Simulation summary

triclinic Au2SbAsS4 (P1, No. 1), biaxially strained by -1% in the (010) plane by HSE06 => calculated smallest valence-to-conduction band gap at the same k-point 2.313 eV
trigonal SrZnO2 (P3121, No. 152) by r²SCAN => calculated smallest valence-to-conduction band gap at the same k-point 2.753 eV [experiment: SrZnO2 (Pnma): band gap 3.95 eV (nanostructure, optical absorption edge)]
Bi3S3O2 (I4/mmm), +0.8% biaxial strain in the (001) plane by TASK => calculated smallest valence-to-conduction band gap at the same k-point 0.943 eV
tetragonal MgScNO (P4/mmm, No. 123) by WC => calculated smallest valence-to-conduction band gap at the same k-point 0.796 eV
monoclinic Au4H4SeS3 (Cm, No. 8), biaxially strained by -0.8% in the (100) plane by HSE06+D3(BJ) => calculated smallest valence-to-conduction band gap at the same k-point 2.325 eV
hexagonal GeSb4Te7 (P-3m1, No. 164) by HSE06 => calculated smallest valence-to-conduction band gap at the same k-point 0.554 eV
monoclinic InGa2Al3As4Sb2 (Cm, No. 8), +3% uniaxial strain parallel to [100] by HSE06 => calculated smallest valence-to-conduction band gap at the same k-point 0.710 eV
rhombohedral ordered Cd0.4Hg0.4Zn0.2Te (R3m, No. 160) by HSE06 => calculated smallest valence-to-conduction band gap at the same k-point 0.669 eV